First-principles data

| crystal | space group | system | theory | remark | result | observed |
|---|---|---|---|---|---|---|
| hexagonal-diamond Ge | #194 | - | PBEsol | - | volume 23.0 Å³ per atom | Ge (Fd-3m): volume 22.63 Å³/atom (diffraction) |
| In₂GaAl₂Sb₅ | #44 | - | LDA | - | bulk elastic modulus 52 GPa | - |
| modified-fluorite RuO₂ | - | - | PBEsol | - | volume 9.3 Å³ per atom | RuO2 (P42/mnm): volume 10.46 Å³/atom (diffraction) |
| Cu₂InBSe₄ | #82 | - | r2SCAN | - | directional harmonic mean hole mass ⟨1/mh*⟩⁻¹ 0.315 m₀ | - |
| BaTiO₃ | #20 | - | r2SCAN | without LO-TO splitting | highest-frequency Γ mode without LO–TO splitting 790 1/cm | BaTiO3 (P4mm): highest zone-centre phonon 519 cm⁻¹ (polycrystal, Raman) |
| MoN₂ | #194 | uniaxial strain ∥ [112̄0]: +2.4% | PBEsol | without LO-TO splitting | highest-frequency Γ mode without LO–TO splitting 1131 1/cm | - |
| Ba2ZnH6 | P-3m1 | -1.2% biaxial strain in the (0001) plane | r2SCAN | - | volume 13.1 Å³ per atom | - |
| MgCd₃Zn₃Se₇ | #160 | - | PBEsol+D3(BJ) | - | directional harmonic mean hole mass ⟨1/mh*⟩⁻¹ 0.250 m₀ | - |
| TiP-type ZrAs | #194 | 10 GPa | r2SCAN | - | ρ(300 K) 28.0 μΩ·cm | ZrAs (P63/mmc) at ambient pressure: resistivity 393 μΩ cm (powder, 300 K, four-lead) |
| Rb₄MgP₂ | #166 | - | r2SCAN | - | volume 41.2 Å³ per atom | - |
| BaInSb | #156 | - | AK13 | - | directional harmonic mean hole mass ⟨1/mh*⟩⁻¹ 1.178 m₀ | - |
| AgAlS₂ | #166 | uniaxial strain ∥ [11̄00]: -3.6% | HSE06 | - | mean transverse normal strain 0.776 % | - |
| Lu₂AlSi₂ | #71 | - | PBEsol | - | ρ(300 K) 21.0 μΩ·cm | - |
| Ca₂Al₇GaO₁₄ | #1 | - | LDA | doubtful: it includes the strain energy of another functional's geometry | alloy formation enthalpy from the C2/c parent compounds CaGa₄O₇ and CaAl₄O₇ 1.213 meV per atom | - |
| fluorite-type PtSn₂ | #225 | - | HSE06 | - | formation enthalpy -0.53 eV atom⁻¹ | - |
| VIr₃ | #59 | - | BLYP | - | density of states N(E) averaged over approximately EF ± 0.2 eV 0.621 states/eV per atom | - |